Calculated properties

Crystal & Space group & Method & Largest atomic moment [μB] & Magnetisation [T] & Lead of parallel spins over the best other order [meV per magnetic atom] & lab value \\
\hline
monoclinic FeAsO₄ (ferric arsenate) & Pc & GGA-PBE & 3.56 & 0.00 & -43 & FeAsO4 (P21/c): ordered moment = 4.01 μB (for Fe, 4.2 K, time-of-flight neutron powder diffraction) \\